Relaxed structures from a DFT study of Au on Li's site in LiTaO3 (R3c)

They can include metastable forms and reference structures, such as a clean host or a free molecule. Learned potentials proposed many of the starting structures, and made any amorphous part.

A periodic cell (AuLi15O48Ta16, charge +2), relaxed in r2SCAN with forces of up to 0.15 eV/Å left:
80
Lattice="5.1374 -8.8982 0 -5.1374 -8.8982 0 -5.1374 -2.9661 -9.201" pbc="T T T"
Li -2.542 -16.285 -9.118
Li -5.359 -11.854 -9.019
Ta -5.166 -14.806 -8.459
Ta -7.775 -10.346 -8.454
Ta -2.579 -10.304 -8.358
Ta -5.104 -6.01 -8.421
O -4.488 -13.251 -7.557
O -4.255 -10.596 -7.554
O -4.153 -16.12 -7.515
O -6.79 -15.019 -7.476
O -1.659 -15.043 -7.528
O -6.731 -11.691 -7.543
O -7.106 -8.854 -7.5
O -4.126 -7.332 -7.478
O -4.204 -19.46 -7.408
O -1.883 -8.816 -7.44
O -4.546 -4.465 -7.435
O -1.652 -11.628 -7.31
Li -7.737 -13.308 -6.966
Li -5.098 -17.775 -6.883
Li -2.578 -13.344 -6.871
Li -5.198 -8.926 -6.859
Ta -2.595 -16.295 -6.169
Ta -5.144 -11.884 -6.178
Ta -0.016 -11.88 -6.154
Ta -2.574 -7.406 -6.159
O -5.762 -10.313 -5.286
O -3.613 -17.598 -5.206
O -3.226 -14.766 -5.196
O -6.142 -13.228 -5.244
O -3.537 -12.08 -5.176
O -3.553 -8.744 -5.195
O -6.072 -7.614 -5.237
O -0.944 -7.586 -5.151
O -3.271 -5.897 -5.188
O -3.471 -3.168 -5.201
O -1.007 -13.184 -5.138
O -0.634 -10.352 -5.117
Li -7.69 -10.322 -4.806
Li -0.056 -14.847 -4.624
Li -2.587 -10.413 -4.562
Li 0.022 -5.931 -4.518
Ta -2.55 -4.503 -3.969
Ta -2.594 -13.37 -3.863
Ta -5.131 -8.893 -3.918
Ta -0.081 -8.873 -3.886
O -1.691 -18.069 -3.067
O -1.855 -2.972 -2.954
O -1.571 -14.653 -2.857
O -4.215 -13.605 -2.866
O 0.951 -13.451 -2.913
O -1.986 -11.795 -2.884
O -4.158 -10.215 -2.918
O -1.681 -9.077 -2.859
O 0.655 -7.4 -2.881
O -4.556 -7.336 -2.91
O -1.563 -5.776 -2.915
O 0.956 -10.205 -2.833
Li -2.579 -16.321 -2.444
Li -0.09 -11.822 -2.28
Li -2.591 -7.389 -2.277
Li 0.044 -3.019 -2.279
Ta 2.524 -10.552 -1.792
Ta 0.094 -14.676 -1.646
Ta -2.594 -10.423 -1.582
Ta -0.031 -6.002 -1.554
O -0.792 -1.946 -0.781
O -0.637 -13.197 -0.659
O -3.521 -11.735 -0.551
O 1.569 -11.655 -0.606
O -0.972 -10.524 -0.582
O -3.497 -8.881 -0.597
O 2.631 -8.88 -0.616
Au 4.698 -8.902 -0.571
O -1.082 -7.327 -0.633
O 1.641 -6.248 -0.58
O -3.439 -6.1 -0.643
O -0.618 -4.488 -0.544
O -0.824 -15.866 -0.363
Li -2.548 -13.375 -0.084

A periodic cell (AuLi15O48Ta16, charge +2, atomic moments summing to 1.9 μB), relaxed in r2SCAN with forces of up to 0.54 eV/Å left:
80
Lattice="5.1374 -8.8982 0 -5.1374 -8.8982 0 -5.1374 -2.9661 -9.201" pbc="T T T"
Li -7.661 -16.282 -9.165
Li -2.607 -16.287 -9.165
Li -5.134 -11.911 -9.166
Au 0.007 -11.867 -9.086
Ta -5.137 -14.831 -8.468
Ta -7.588 -10.328 -8.497
Ta -2.673 -10.303 -8.495
Ta -5.151 -6.06 -8.496
O -4.191 -19.473 -7.521
O -4.115 -16.148 -7.521
O -6.789 -15.055 -7.524
O -1.641 -15.036 -7.511
O -4.5 -13.286 -7.525
O -6.702 -11.698 -7.511
O -1.582 -11.69 -7.522
O -4.24 -10.567 -7.505
O -1.919 -8.853 -7.515
O -7.023 -8.834 -7.509
O -4.137 -7.29 -7.505
O -4.487 -4.423 -7.527
Li -5.136 -17.77 -6.89
Li -7.684 -13.362 -6.904
Li -2.585 -13.361 -6.899
Li -5.133 -8.896 -6.761
Ta -2.573 -16.31 -6.159
Ta -5.138 -11.875 -6.161
Ta -2.559 -7.415 -6.159
Ta 0 -11.866 -6.07
O -3.579 -17.647 -5.233
O -3.221 -14.773 -5.215
O -6.141 -13.2 -5.214
O -0.992 -13.207 -5.208
O -3.479 -12.069 -5.225
O -5.768 -10.333 -5.215
O -0.666 -10.332 -5.209
O -3.573 -8.728 -5.21
O -6.068 -7.626 -5.205
O -0.91 -7.616 -5.21
O -3.214 -5.871 -5.236
O -3.481 -3.152 -5.199
Li -5.135 -14.83 -4.623
Li -7.678 -10.358 -4.581
Li -2.596 -10.37 -4.585
Li -5.13 -5.961 -4.583
Ta -2.587 -13.365 -3.886
Ta -5.137 -8.899 -3.864
Ta -0.006 -8.875 -3.884
Ta -2.544 -4.453 -3.885
O -1.651 -18.013 -2.916
O -1.565 -14.653 -2.92
O -4.229 -13.539 -2.911
O 0.926 -13.537 -2.929
O -1.905 -11.824 -2.933
O -4.121 -10.218 -2.912
O 0.989 -10.227 -2.928
O -1.63 -9.107 -2.92
O -4.497 -7.359 -2.915
O 0.669 -7.36 -2.915
O -1.569 -5.791 -2.912
O -1.929 -2.927 -2.924
Li -2.52 -16.314 -2.293
Li 0.007 -11.866 -2.256
Li -2.587 -7.45 -2.295
Li -0.02 -2.923 -2.282
Ta 0.044 -14.764 -1.625
Ta -2.527 -10.456 -1.628
Ta 2.49 -10.381 -1.626
Ta -0.001 -5.935 -1.632
O -1.055 -16.099 -0.676
O -3.135 -8.832 -0.678
O -0.943 -1.762 -0.671
O -0.636 -13.284 -0.628
O -3.576 -11.697 -0.608
O 1.553 -11.707 -0.624
O -0.914 -10.595 -0.618
O 1.939 -8.848 -0.61
O -0.971 -7.264 -0.617
O -3.495 -6.145 -0.603
O 1.639 -6.105 -0.611
O -0.664 -4.42 -0.617

A periodic cell (AuLi15O48Ta16, charge +4), relaxed in r2SCAN with forces of up to 0.39 eV/Å left:
80
Lattice="5.1374 -8.8982 0 -5.1374 -8.8982 0 -5.1374 -2.9661 -9.201" pbc="T T T"
Li -5.148 -11.788 -9.172
Li -2.632 -7.459 -9.163
Li -7.632 -7.445 -9.167
Ta -5.134 -14.831 -8.421
Ta -2.574 -10.439 -8.433
Ta -7.759 -10.35 -8.431
Ta -5.092 -5.906 -8.43
Li -5.135 -8.896 -7.802
O -1.616 -15.023 -7.491
O -6.726 -11.68 -7.492
O -4.234 -10.601 -7.487
O -1.928 -8.886 -7.492
O -7.06 -8.828 -7.492
O -4.114 -7.264 -7.492
O -4.202 -19.426 -7.393
O -4.15 -16.155 -7.432
O -6.775 -15.024 -7.434
O -4.484 -13.319 -7.431
O -1.623 -11.726 -7.396
O -4.439 -4.437 -7.403
Li -2.555 -13.372 -6.856
Li -7.686 -13.317 -6.867
Li -0.033 -8.9 -6.855
Ta -0.004 -11.871 -6.252
Ta -2.607 -16.307 -6.206
Ta -5.129 -11.903 -6.21
Ta -2.54 -7.387 -6.211
O -3.204 -14.756 -5.207
O -6.164 -13.2 -5.206
O -5.904 -10.368 -5.16
O -3.487 -8.827 -5.165
O -0.907 -7.637 -5.198
O -6.025 -7.505 -5.162
O -3.506 -17.591 -5.132
O -1.014 -13.107 -5.108
O -3.564 -12.036 -5.131
O -0.561 -10.36 -5.112
O -3.206 -5.962 -5.136
O -3.557 -3.224 -5.099
Li 0.017 -14.685 -4.692
Li -2.447 -10.468 -4.7
Li 2.435 -10.439 -4.697
Li 0.001 -5.931 -4.585
Ta -5.137 -8.901 -4.297
Ta -2.613 -13.406 -3.883
Ta -0.034 -8.835 -3.883
Ta -2.499 -4.454 -3.889
Li 0.004 -11.863 -3.386
O 0.915 -13.597 -2.91
O -4.227 -13.547 -2.867
O -1.95 -11.786 -2.921
O 1.038 -10.21 -2.911
O 0.661 -7.355 -2.876
O -1.561 -5.785 -2.87
O -1.575 -14.645 -2.835
O -1.618 -9.103 -2.828
O -1.935 -2.938 -2.838
O -1.524 -17.927 -2.735
O -4.26 -10.156 -2.737
O -4.488 -7.52 -2.735
Li -2.507 -7.401 -2.236
Li 2.526 -7.362 -2.243
Li -0.022 -3.029 -2.237
Ta 0.011 -14.619 -1.563
Ta -2.393 -10.504 -1.566
Ta 2.38 -10.479 -1.568
Ta -0.004 -5.939 -1.578
Au -5.138 -8.899 -1.447
O -0.939 -16.211 -0.587
O -3.53 -11.669 -0.559
O -3.291 -8.876 -0.595
O 1.938 -8.904 -0.562
O -3.543 -6.119 -0.556
O -0.906 -1.605 -0.586
O -0.728 -13.293 -0.489
O 1.591 -11.782 -0.497
O -0.875 -10.531 -0.489
O -1.037 -7.211 -0.546
O 1.623 -6.193 -0.54
O -0.584 -4.393 -0.549

A periodic cell (AuLi15O48Ta16, charge +1, atomic moments summing to 0.9 μB), relaxed in r2SCAN with forces of up to 0.36 eV/Å left:
80
Lattice="5.1374 -8.8982 0 -5.1374 -8.8982 0 -5.1374 -2.9661 -9.201" pbc="T T T"
Li -2.575 -16.275 -9.198
Li -2.561 -7.414 -9.166
Li -5.168 -11.847 -9.134
Ta -5.151 -14.839 -8.461
Ta -2.588 -10.385 -8.468
Ta -7.665 -10.312 -8.438
Ta -5.156 -6.011 -8.437
O -4.133 -16.15 -7.504
O -6.812 -15.042 -7.532
O -1.653 -15.035 -7.475
O -4.5 -13.306 -7.519
O -6.698 -11.692 -7.517
O -1.598 -11.686 -7.474
O -4.218 -10.591 -7.513
O -1.925 -8.85 -7.526
O -7.006 -8.802 -7.499
O -4.144 -7.301 -7.507
O -4.484 -4.445 -7.499
O -4.146 -19.453 -7.45
Li -2.569 -13.33 -6.885
Li -0.005 -8.906 -6.902
Li -2.563 -4.44 -6.868
Li -5.119 -8.924 -6.829
Ta -2.575 -16.313 -6.162
Ta -5.137 -11.867 -6.175
Ta -0.003 -11.858 -6.195
Ta -2.57 -7.425 -6.178
O -3.556 -17.647 -5.21
O -3.228 -14.776 -5.205
O -6.142 -13.191 -5.217
O -1 -13.182 -5.216
O -3.492 -12.065 -5.214
O -5.779 -10.326 -5.229
O -0.645 -10.316 -5.249
O -3.582 -8.736 -5.221
O -6.07 -7.607 -5.182
O -0.907 -7.602 -5.233
O -3.208 -5.898 -5.217
O -3.501 -3.193 -5.211
Li 0.01 -14.817 -4.568
Li -7.697 -10.408 -4.617
Li -2.568 -10.373 -4.649
Li -0.011 -5.91 -4.553
Ta -2.57 -13.371 -3.908
Ta -5.156 -8.89 -3.886
Ta -0.017 -8.869 -3.93
Ta -2.558 -4.452 -3.89
O -1.65 -9.109 -2.974
O -1.665 -18.028 -2.912
O -1.56 -14.659 -2.918
O 0.924 -13.569 -2.919
O -4.198 -13.531 -2.916
O -1.886 -11.819 -2.925
O -4.134 -10.227 -2.93
O 0.933 -10.247 -2.946
O -4.494 -7.371 -2.913
O 0.644 -7.366 -2.924
O -1.55 -5.763 -2.91
O -1.951 -2.914 -2.924
Li 0.004 -11.91 -2.282
Li -2.544 -7.411 -2.29
Li 2.582 -7.397 -2.262
Li -0.042 -2.988 -2.285
Ta -2.489 -10.445 -1.679
Ta 0.025 -14.784 -1.595
Ta 2.401 -10.384 -1.645
Ta 0.032 -5.932 -1.582
O -1.011 -16.157 -0.651
O 1.482 -11.741 -0.66
O -2.974 -8.688 -0.747
O -0.678 -13.306 -0.615
O -3.603 -11.622 -0.614
O -0.931 -10.585 -0.608
O 1.893 -8.84 -0.632
O -0.937 -7.195 -0.558
O -3.507 -6.103 -0.573
O 1.688 -6.125 -0.63
O -0.623 -4.381 -0.625
Au -4.956 -9.159 -0.515
O -1.162 -1.803 -0.523

A periodic cell (AuLi15O48Ta16, charge +4), relaxed in r2SCAN with forces of up to 0.16 eV/Å left:
80
Lattice="5.1374 -8.8982 0 -5.1374 -8.8982 0 -5.1374 -2.9661 -9.201" pbc="T T T"
Li -2.661 -16.288 -9.168
Li -7.637 -16.244 -9.164
Li -5.104 -11.954 -9.171
Au 0.004 -11.866 -8.903
Ta -5.137 -14.829 -8.463
Ta -7.52 -10.328 -8.533
Ta -2.704 -10.248 -8.527
Ta -5.182 -6.122 -8.536
O -4.256 -19.516 -7.599
O -1.519 -11.728 -7.593
O -4.491 -4.349 -7.6
O -4.11 -16.144 -7.523
O -6.788 -15.055 -7.522
O -1.639 -15.041 -7.51
O -4.506 -13.279 -7.529
O -6.699 -11.695 -7.508
O -4.212 -10.572 -7.496
O -7.046 -8.857 -7.501
O -1.922 -8.848 -7.517
O -4.142 -7.264 -7.502
Li -5.154 -17.736 -6.928
Li -7.645 -13.354 -6.933
Li -2.605 -13.394 -6.928
Li -5.134 -8.896 -6.715
Ta -2.587 -16.321 -6.155
Ta -5.119 -11.882 -6.153
Ta -2.564 -7.393 -6.154
Ta 0.001 -11.868 -5.985
O -3.615 -17.657 -5.241
O -3.216 -14.785 -5.198
O -6.132 -13.189 -5.193
O -0.954 -13.241 -5.173
O -3.451 -12.096 -5.231
O -5.749 -10.336 -5.224
O -0.709 -10.348 -5.177
O -3.582 -8.709 -5.221
O -6.079 -7.641 -5.217
O -0.924 -7.615 -5.192
O -3.207 -5.836 -5.239
O -3.468 -3.107 -5.173
Li -5.137 -14.828 -4.694
Li -2.653 -10.365 -4.589
Li -7.646 -10.312 -4.592
Li -5.104 -6.012 -4.59
Ta -2.58 -13.402 -3.878
Ta -5.138 -8.898 -3.872
Ta -0.036 -8.863 -3.88
Ta -2.519 -4.432 -3.876
O -1.658 -18.025 -2.941
O -1.581 -14.675 -2.864
O -4.232 -13.536 -2.908
O 0.946 -13.533 -2.904
O -1.914 -11.843 -2.911
O -4.106 -10.216 -2.938
O 0.976 -10.212 -2.906
O -1.641 -9.088 -2.867
O 0.67 -7.36 -2.911
O -4.506 -7.344 -2.941
O -1.568 -5.793 -2.909
O -1.906 -2.927 -2.87
Li -5.124 -11.801 -2.35
Li -2.624 -7.432 -2.354
Li -2.518 -16.351 -2.342
Li 0.002 -11.862 -2.225
Ta 0.003 -5.935 -1.69
Ta 0.079 -14.76 -1.637
Ta -2.541 -10.488 -1.644
Ta 2.468 -10.351 -1.64
O -0.926 -16.239 -0.609
O -0.618 -13.311 -0.614
O -3.609 -11.703 -0.622
O 1.567 -11.676 -0.611
O -0.945 -10.6 -0.61
O -3.319 -8.87 -0.613
O 1.951 -8.813 -0.625
O -0.959 -7.295 -0.633
O -3.468 -6.17 -0.621
O 1.659 -6.086 -0.628
O -0.696 -4.42 -0.633
O -0.885 -1.585 -0.608

A periodic cell (AuLi15O48Ta16), relaxed in r2SCAN with forces of up to 0.25 eV/Å left:
80
Lattice="5.1374 -8.8982 0 -5.1374 -8.8982 0 -5.1374 -2.9661 -9.201" pbc="T T T"
Li -2.562 -16.261 -9.185
Li -5.178 -11.848 -9.161
Li -2.562 -7.422 -9.168
Ta -5.158 -14.818 -8.475
Ta -2.59 -10.368 -8.465
Ta -7.687 -10.315 -8.443
Ta -5.127 -5.944 -8.449
O -4.136 -16.133 -7.512
O -6.805 -15.026 -7.515
O -1.642 -15.028 -7.49
O -4.502 -13.284 -7.524
O -6.712 -11.683 -7.507
O -1.6 -11.678 -7.477
O -4.232 -10.568 -7.51
O -7.02 -8.806 -7.504
O -1.926 -8.838 -7.508
O -4.147 -7.279 -7.505
O -4.161 -19.436 -7.44
O -4.471 -4.467 -7.412
Li -2.57 -13.332 -6.881
Li -5.13 -8.892 -6.844
Li -0.003 -8.885 -6.849
Li -2.554 -4.435 -6.827
Ta -2.575 -16.292 -6.172
Ta -0.004 -11.85 -6.198
Ta -5.143 -11.849 -6.179
Ta -2.584 -7.41 -6.177
O -3.571 -17.621 -5.218
O -3.224 -14.757 -5.218
O -6.15 -13.179 -5.221
O -1.016 -13.16 -5.214
O -3.503 -12.046 -5.214
O -5.792 -10.311 -5.231
O -0.645 -10.309 -5.239
O -3.588 -8.726 -5.218
O -6.072 -7.606 -5.191
O -0.923 -7.596 -5.222
O -3.216 -5.879 -5.209
O -3.502 -3.165 -5.202
Li -2.573 -19.273 -4.606
Li -0.013 -14.801 -4.593
Li -2.57 -10.352 -4.585
Li -0.008 -5.907 -4.533
Ta -2.575 -13.334 -3.895
Ta -5.152 -8.888 -3.879
Ta -0.025 -8.872 -3.908
Ta -2.572 -4.438 -3.884
O -4.123 -10.26 -2.985
O -1.659 -9.117 -2.973
O -1.676 -18.005 -2.932
O -1.561 -14.642 -2.938
O -4.216 -13.53 -2.928
O 0.913 -13.528 -2.917
O -1.902 -11.807 -2.917
O 0.954 -10.228 -2.932
O -4.488 -7.35 -2.928
O 0.638 -7.358 -2.922
O -1.566 -5.753 -2.91
O -1.943 -2.901 -2.938
Li -0.018 -11.86 -2.255
Li -2.522 -7.415 -2.27
Li 2.568 -7.367 -2.251
Li -0.05 -2.992 -2.292
Ta 0.013 -14.771 -1.598
Ta -2.565 -10.429 -1.623
Ta 2.453 -10.377 -1.627
Ta 0.012 -5.913 -1.568
O -1.107 -16.022 -0.654
O -2.902 -8.723 -0.72
O -0.665 -13.276 -0.618
O -3.564 -11.719 -0.604
O 1.503 -11.715 -0.646
O -0.938 -10.595 -0.62
Au -4.983 -9.04 -0.594
O 1.91 -8.84 -0.619
O -0.945 -7.195 -0.562
O -3.506 -6.108 -0.586
O 1.648 -6.108 -0.606
O -0.638 -4.398 -0.607
O -1.093 -1.864 -0.592

A periodic cell (AuLi15O48Ta16, charge +1, atomic moments summing to 0.9 μB), relaxed in r2SCAN with forces of up to 0.34 eV/Å left:
80
Lattice="5.1374 -8.8982 0 -5.1374 -8.8982 0 -5.1374 -2.9661 -9.201" pbc="T T T"
Li -7.668 -16.305 -9.166
Li -2.574 -16.277 -9.162
Li -5.126 -11.889 -9.171
Ta -5.139 -14.834 -8.472
Ta -7.615 -10.333 -8.503
Ta -2.639 -10.326 -8.493
Ta -5.107 -5.999 -8.43
O -1.561 -11.712 -7.557
O -4.191 -19.503 -7.544
O -4.127 -16.153 -7.518
O -6.786 -15.058 -7.517
O -1.649 -15.041 -7.514
O -4.502 -13.285 -7.525
O -6.713 -11.7 -7.512
O -4.238 -10.574 -7.51
O -1.906 -8.87 -7.494
O -7.034 -8.84 -7.51
O -4.127 -7.329 -7.507
O -4.455 -4.573 -7.312
Li -2.58 -13.347 -6.915
Li 0.011 -8.903 -6.886
Li -2.531 -4.475 -6.857
Li -5.134 -8.907 -6.785
Ta -2.566 -16.304 -6.17
Ta -5.148 -11.866 -6.173
Ta -2.564 -7.43 -6.162
Ta 0.02 -11.894 -6.131
O -3.561 -17.643 -5.229
O -3.237 -14.773 -5.224
O -6.142 -13.199 -5.221
O -1.031 -13.173 -5.216
O -3.496 -12.053 -5.225
O -5.777 -10.325 -5.216
O -0.626 -10.338 -5.233
O -3.568 -8.743 -5.199
O -6.064 -7.62 -5.208
O -0.907 -7.621 -5.211
O -3.195 -5.901 -5.201
O -3.476 -3.148 -5.195
Li -0.003 -14.826 -4.603
Li -7.687 -10.364 -4.583
Li -2.558 -10.376 -4.602
Li -0.012 -5.935 -4.604
Ta -2.599 -13.356 -3.904
Ta -5.133 -8.899 -3.861
Ta 0.003 -8.88 -3.894
Ta -2.559 -4.45 -3.883
O -1.56 -14.637 -2.969
O -1.647 -17.999 -2.907
O -4.235 -13.538 -2.909
O 0.914 -13.515 -2.945
O -1.913 -11.823 -2.935
O -4.136 -10.223 -2.898
O 1 -10.228 -2.923
O -1.631 -9.125 -2.944
O -4.5 -7.357 -2.906
O 0.658 -7.365 -2.918
O -1.584 -5.781 -2.905
O -1.921 -2.92 -2.928
Li -2.534 -16.284 -2.29
Li 0.002 -11.861 -2.269
Li -2.576 -7.45 -2.304
Li -0.029 -2.944 -2.249
Ta 0.017 -14.758 -1.623
Ta -2.518 -10.457 -1.63
Ta 2.507 -10.391 -1.62
Ta -0.016 -5.914 -1.6
O -1.171 -15.928 -0.704
O -0.635 -13.232 -0.65
O -3.104 -8.825 -0.71
O -0.936 -1.813 -0.671
O -3.557 -11.689 -0.579
O 1.567 -11.702 -0.611
O -0.904 -10.577 -0.62
O 1.946 -8.851 -0.612
O -0.988 -7.271 -0.624
O -3.513 -6.133 -0.596
O 1.589 -6.103 -0.573
O -0.654 -4.422 -0.596
Au -5.113 -8.918 -0.022

A periodic cell (AuLi15O48Ta16, charge +3, atomic moments summing to 0.9 μB), relaxed in r2SCAN with forces of up to 0.13 eV/Å left:
80
Lattice="5.1374 -8.8982 0 -5.1374 -8.8982 0 -5.1374 -2.9661 -9.201" pbc="T T T"
Li -5.134 -11.803 -9.152
Li -2.628 -7.459 -9.162
Li -7.643 -7.448 -9.164
Ta -5.143 -14.831 -8.43
Ta -7.758 -10.36 -8.44
Ta -2.554 -10.432 -8.445
Ta -5.12 -5.906 -8.438
Li -5.14 -8.893 -7.749
O -1.623 -15.033 -7.461
O -6.724 -11.667 -7.473
O -4.224 -10.604 -7.493
O -1.926 -8.888 -7.484
O -7.073 -8.824 -7.503
O -4.116 -7.276 -7.489
O -4.207 -19.431 -7.408
O -4.162 -16.157 -7.434
O -6.785 -15.03 -7.442
O -4.501 -13.318 -7.431
O -1.616 -11.734 -7.411
O -4.443 -4.44 -7.42
Li -2.571 -13.376 -6.865
Li -7.682 -13.32 -6.873
Li -0.038 -8.9 -6.859
Ta -0.002 -11.881 -6.252
Ta -2.614 -16.314 -6.203
Ta -5.129 -11.872 -6.194
Ta -2.559 -7.391 -6.211
O -3.216 -14.761 -5.2
O -6.155 -13.195 -5.207
O -3.489 -8.822 -5.164
O -0.914 -7.643 -5.198
O -6.051 -7.532 -5.175
O -3.516 -17.611 -5.141
O -1.003 -13.12 -5.11
O -3.546 -12.036 -5.14
O -5.865 -10.357 -5.13
O -0.571 -10.373 -5.116
O -3.208 -5.946 -5.147
O -3.544 -3.215 -5.126
Li -2.46 -10.454 -4.683
Li 2.47 -10.434 -4.66
Li 0.012 -14.732 -4.635
Li -0.008 -5.936 -4.592
Ta -5.117 -8.855 -4.217
Ta -2.621 -13.401 -3.885
Ta -0.027 -8.845 -3.883
Ta -2.501 -4.452 -3.896
Li -0.001 -11.842 -3.387
O -4.228 -13.539 -2.861
O 0.92 -13.528 -2.902
O -1.948 -11.785 -2.922
O 1.037 -10.212 -2.913
O -4.477 -7.358 -2.912
O 0.669 -7.36 -2.886
O -1.559 -5.778 -2.873
O -1.935 -2.928 -2.872
O -1.584 -14.634 -2.84
O -1.617 -9.106 -2.837
O -1.516 -17.927 -2.709
O -4.231 -10.134 -2.72
Li -2.536 -7.396 -2.281
Li 2.544 -7.37 -2.247
Li -0.033 -3.004 -2.231
Ta 0.029 -14.628 -1.591
Ta -2.413 -10.498 -1.567
Ta 2.404 -10.486 -1.554
Ta -0.001 -5.955 -1.571
Au -5.117 -8.876 -1.394
O -0.937 -16.168 -0.573
O -3.537 -11.674 -0.558
O -3.249 -8.858 -0.584
O 1.946 -8.91 -0.558
O 1.637 -6.197 -0.553
O -3.525 -6.125 -0.581
O -0.985 -1.795 -0.576
O -0.721 -13.303 -0.501
O 1.566 -11.789 -0.508
O -0.89 -10.528 -0.486
O -1.019 -7.233 -0.544
O -0.582 -4.452 -0.515

A periodic cell (AuLi37O114Ta38, charge +2, atomic moments summing to 1.9 μB), relaxed in r2SCAN:
190
Lattice="7.706 10.3812 4.6005 12.8434 -1.483 -4.6005 -5.1374 11.8642 -4.6005" pbc="T T T"
Au 7.708 10.381 -9.081
O 8.359 8.921 -7.538
O 6.118 10.548 -7.538
O 8.646 11.675 -7.538
Li 5.125 8.88 -6.882
Li 10.295 8.891 -6.884
Li 7.7 13.366 -6.879
Ta 10.298 5.93 -6.169
Ta 2.56 10.361 -6.169
Ta 10.265 14.847 -6.169
Ta 7.708 10.38 -6.09
O 12.201 3.03 -5.237
O 9.278 4.613 -5.219
O 6.791 5.723 -5.23
O 11.93 5.733 -5.218
O 4.5 7.465 -5.229
O 9.628 7.473 -5.241
O 1.572 9.049 -5.217
O 6.719 9.043 -5.216
O 11.839 9.061 -5.227
O -0.906 10.167 -5.236
O 4.229 10.174 -5.24
O 9.361 10.194 -5.217
O 1.928 11.907 -5.221
O 7.044 11.907 -5.218
O 12.201 11.917 -5.23
O 4.133 13.504 -5.229
O 9.268 13.497 -5.24
O 6.786 14.618 -5.229
O 11.919 14.624 -5.221
O 9.623 16.362 -5.218
O 11.829 17.948 -5.235
Li 10.284 2.988 -4.577
Li 2.572 7.408 -4.568
Li 7.713 7.399 -4.555
Li 12.85 7.417 -4.567
Li 0.018 11.845 -4.577
Li 5.124 11.866 -4.554
Li 10.287 11.874 -4.555
Li 7.702 16.314 -4.568
Li 12.822 16.306 -4.577
Ta 10.169 0.069 -3.912
Ta 12.849 4.447 -3.873
Ta 7.721 4.451 -3.889
Ta -0.003 8.893 -3.873
Ta 5.12 8.894 -3.868
Ta 10.286 8.883 -3.868
Ta 2.564 13.331 -3.889
Ta -2.454 13.404 -3.912
Ta 7.713 13.363 -3.867
Ta 12.834 13.357 -3.889
Ta 15.406 17.667 -3.911
Ta 10.274 17.8 -3.873
O 8.598 -0.182 -2.923
O 5.78 1.535 -2.933
O 10.922 1.524 -2.931
O 3.567 3.123 -2.925
O 8.711 3.12 -2.929
O 13.856 3.118 -2.929
O 6.056 4.248 -2.932
O 11.198 4.233 -2.927
O 3.215 5.986 -2.933
O 8.35 5.978 -2.927
O 13.49 5.977 -2.925
O 1.001 7.575 -2.923
O 6.139 7.58 -2.923
O 11.28 7.564 -2.925
O -1.658 8.687 -2.93
O 3.481 8.696 -2.927
O 8.63 8.688 -2.929
O 13.76 8.689 -2.932
O 0.637 10.433 -2.927
O 5.779 10.429 -2.93
O 10.916 10.424 -2.925
O 16.062 10.426 -2.926
O -1.571 12.026 -2.93
O 3.571 12.026 -2.925
O 8.712 12.027 -2.927
O 13.843 12.018 -2.931
O 0.917 13.142 -2.93
O 6.065 13.139 -2.925
O 11.199 13.14 -2.927
O 16.332 13.136 -2.933
O -1.886 14.891 -2.924
O 3.221 14.878 -2.933
O 8.36 14.885 -2.927
O 13.493 14.882 -2.931
O 16.409 16.434 -2.921
O 1.008 16.473 -2.931
O 6.145 16.469 -2.931
O 11.285 16.478 -2.925
O 3.491 17.595 -2.926
O 8.629 17.592 -2.925
O 13.77 17.595 -2.931
O 10.922 19.339 -2.931
Li 7.687 1.496 -2.252
Li 5.137 5.942 -2.272
Li 10.274 5.925 -2.274
Li 15.393 5.917 -2.274
Li -0.001 5.954 -2.274
Li 2.565 10.383 -2.274
Li 7.707 10.379 -2.266
Li 12.834 10.373 -2.272
Li 0.024 14.838 -2.252
Li 5.148 14.823 -2.272
Li 10.28 14.83 -2.274
Li 15.409 14.804 -2.252
Li 7.728 19.268 -2.274
Ta 0.045 3.041 -1.643
Ta 5.163 2.994 -1.615
Ta 10.277 2.957 -1.583
Ta 2.565 7.412 -1.577
Ta 7.706 7.414 -1.579
Ta 12.849 7.409 -1.577
Ta 17.894 7.413 -1.643
Ta -0.005 11.865 -1.583
Ta 5.14 11.863 -1.579
Ta 10.276 11.861 -1.579
Ta 15.376 11.869 -1.615
Ta 2.583 16.276 -1.615
Ta 7.709 16.318 -1.577
Ta 12.851 16.316 -1.583
Ta 5.183 20.685 -1.643
O 1.995 0.065 -0.692
O 19.498 10.592 -0.692
O 1.63 20.487 -0.692
O 4.157 1.638 -0.63
O 1.644 2.758 -0.619
O 6.786 2.758 -0.632
O 4.488 4.494 -0.633
O 9.624 4.49 -0.628
O 1.562 6.091 -0.625
O 6.698 6.091 -0.63
O 11.84 6.084 -0.632
O 4.212 7.205 -0.629
O 9.356 7.202 -0.626
O 14.496 7.203 -0.627
O 7.069 8.947 -0.624
O 12.207 8.942 -0.63
O 17.341 8.942 -0.62
O 1.922 8.952 -0.634
O 4.132 10.543 -0.624
O 9.271 10.544 -0.622
O 14.418 10.536 -0.63
O 1.648 11.667 -0.627
O 6.785 11.652 -0.623
O 11.928 11.651 -0.631
O 17.055 11.677 -0.63
O 4.498 13.402 -0.631
O 9.637 13.398 -0.626
O 14.771 13.395 -0.632
O 1.568 14.99 -0.63
O 6.705 14.997 -0.628
O 11.852 14.985 -0.626
O 4.219 16.114 -0.632
O 9.363 16.108 -0.634
O 1.912 17.828 -0.631
O 7.067 17.85 -0.627
O 4.137 19.443 -0.619
Li 7.697 4.449 0.019
Li 2.568 4.469 0.031
Li 5.14 8.895 0.001
Li 10.278 8.897 0.001
Li 15.397 8.883 0.031
Li 7.706 13.346 0.001
Li 12.849 13.336 0.019
Li 2.577 13.354 0.019
Li 5.159 17.787 0.031
Ta 5.132 5.925 0.711
Ta 10.266 5.899 0.695
Ta 2.546 10.404 0.695
Ta 7.707 10.38 0.718
Ta 12.853 10.378 0.711
Ta 5.135 14.838 0.711
Ta 10.307 14.837 0.695
O 3.486 5.721 1.677
O 10.942 7.446 1.659
O 5.763 7.466 1.66
O 3.546 9.047 1.661
O 8.715 9.056 1.677
O 13.854 9.056 1.679
O 6.055 10.171 1.676
O 11.204 10.155 1.661
O 8.35 11.917 1.675
O 6.154 13.523 1.662
O 8.632 14.651 1.659
O 5.781 16.368 1.677
Li 7.684 7.434 2.297
Li 10.271 11.834 2.29
Li 5.168 11.873 2.292
